crystal  symmetry  system  theory  result  experimental value
Zr3CN2  P-3m1  -  AM05  average DOS within approximately ±0.2 eV of the Fermi level 0.294 states/eV per atom  -
Ta2NbC3  I4/mmm  +4.5% shear, axes [100] and [001]  PBEsol  average DOS within approximately ±0.2 eV of the Fermi level 0.278 states/eV per atom; strain energy per atom 13.13 meV/atom; shear stress τ 8.408 GPa  -
LaCd3  Fm-3m  3 GPa  r2SCAN  average DOS within approximately ±0.2 eV of the Fermi level 0.370 states/eV per atom; mean carrier speed at the Fermi energy 7.934 10⁵ m/s  -
Ge2Sb2S5  -  two-dimensional (2D) nanosheet, lattice fixed to that of Ge2Al2S5  r2SCAN  average DOS within approximately ±0.2 eV of the Fermi level 0.073 states/eV per atom  -
TiWGe2Si2  C2  -  rSCAN  average DOS within approximately ±0.2 eV of the Fermi level 0.310 states/eV per atom  -
CsGaSeTe  Pmm2  on the lattice of CsScSeTe  LDA  average DOS within approximately ±0.2 eV of the Fermi level 0.290 states/eV per atom; mean carrier speed at the Fermi energy 2.519 10⁵ m/s  -
Ta3V3GaGe  R3  -  revPBE  average DOS within approximately ±0.2 eV of the Fermi level 1.488 states/eV per atom  -
full-Heusler MnPd2Sb  -  -  MS2  average DOS within approximately ±0.2 eV of the Fermi level 0.369 states/eV per atom; mean carrier speed at the Fermi energy 6.110 10⁵ m/s; spin polarization P close to the Fermi level -7.96 %; largest local spin magnetic moment μ_spin 4.075 Bohr magnetons  ordered moment 4.4 μB (for Mn, magnetic and neutron diffraction study)
LuYZrTa  Pmm2  -  TPSS  average DOS within approximately ±0.2 eV of the Fermi level 1.050 states/eV per atom; mean carrier speed at the Fermi energy 2.421 10⁵ m/s  -
LiRuGa2  Fm-3m  -  r2SCAN  average DOS within approximately ±0.2 eV of the Fermi level 0.407 states/eV per atom; mean carrier speed at the Fermi energy 7.254 10⁵ m/s  -
molybdenum ditelluride (MoTe2)  -  two-dimensional (2D) nanosheet  rSCAN  average DOS within approximately ±0.2 eV of the Fermi level 0.198 states/eV per atom  -
HfTaC2  P4/mmm  -  r2SCAN  average DOS within approximately ±0.2 eV of the Fermi level 0.249 states/eV per atom; mean carrier speed at the Fermi energy 8.556 10⁵ m/s  -